Computed values

DFT (r2SCAN) run on WMoSe4, sheet, +0.8% biaxial strain in its plane finished: computed VBM–CBM gap = 1.50 eV
r2SCAN+D3(BJ) run on ordered GaTe0.25Se0.5S0.25 (P3m1) finished: computed VBM–CBM gap = 0.77 eV
DFT-LDA run on proustite silver thioarsenite, -3% axial strain in the [0001] direction finished: computed VBM–CBM gap = 0.79 eV [measured: unstrained Ag3AsS3 (proustite, R3c): band gap 1.85 eV (powder, diffuse reflectance spectroscopy)]
HSE06@PBE run on Cd3SeTe2 (P3m1), -3.6% strain along the [0001] axis, no transverse cell relaxation finished: computed VBM–CBM gap = 1.18 eV
GW (G0W0@LDA) run on antifluorite K2Se (Fm-3m) finished: computed VBM–CBM gap = 3.57 eV
DFT-LDA run on PtInAl (F-43m), biaxial ε_∥ = +3.6%, (001) plane finished: computed VBM–CBM gap = 0.00 eV
DFT (PBE) run on MnCoNi6 (P4/mmm), +4.5% (001) biaxial strain, out-of-plane dimension fixed finished: computed VBM–CBM gap = 0.00 eV
DFT (r2SCAN) run on ordered HfVSi1.5Ge0.5 (Pm), biaxial ε_∥ = +1.6%, (001) plane finished: computed VBM–CBM gap = 0.00 eV
r2SCAN+rVV10 run on aluminium phosphide (P63/mmc) finished: computed VBM–CBM gap = 1.24 eV [measured: AlP (phase not stated): band gap 2.45 eV (approximate)]
DFT (r2SCAN) run on Sc2TaVO8 (I-4) finished: computed VBM–CBM gap = 2.81 eV
DFT-LDA run on Hf2Ag (I4/mmm), P = 1.5 GPa finished: computed VBM–CBM gap = 0.00 eV
hybrid DFT (HSE06) run on carbon (Fd-3m) finished: computed VBM–CBM gap = 5.39 eV [measured: band gap 5.45 eV (diamond, 298 K)]
DFT (PBEsol) run on ordered Sn0.5Ge0.25Si0.25O2 (P2/m), biaxial ε_∥ = +1.5%, (001) plane finished: computed VBM–CBM gap = 1.28 eV
DFT (PBE) run on ordered GeS0.5Te0.5 (Pm), biaxial ε_∥ = -1.6%, (001) plane finished: computed VBM–CBM gap = 0.00 eV
DFT (r2SCAN) run on ordered PbMnP0.25As0.75 (Pmm2), using the Na4Mn4PAs3 cell parameters finished: computed VBM–CBM gap = 0.00 eV
DFT (PBEsol) run on Mn2Ni2N (Cmmm) finished: computed VBM–CBM gap = 0.00 eV
AM05 run on ordered Sn0.75Si0.25O2 (Cmmm) finished: computed VBM–CBM gap = 0.87 eV
DFT (r2SCAN) run on ordered Ba0.5Ca0.5HfO3 (P4/mmm) finished: computed VBM–CBM gap = 4.23 eV
DFT (r2SCAN) run on Ag2Cu3NiSn2 (R3m), P = 1.5 GPa finished: computed VBM–CBM gap = 0.00 eV
PBE+D4 run on Lu6ZnInC2 (P4/mmm) finished: computed VBM–CBM gap = 0.00 eV
HSE06@PBE run on bismuth pentafluoride (P63/mmc) finished: computed VBM–CBM gap = 4.13 eV
DFT-LDA run on Pu2C3-type yttrium sesquicarbide finished: computed VBM–CBM gap = 0.00 eV [measured: band gap 0 eV (a metal, no gap)]
MS2 run on KRbGe2O3 (R-3m), using the KRbSn2O3 cell parameters finished: computed VBM–CBM gap = 1.40 eV
HSE06+D3(BJ) run on InGa2Al2As5 (I-4m2) finished: computed VBM–CBM gap = 1.49 eV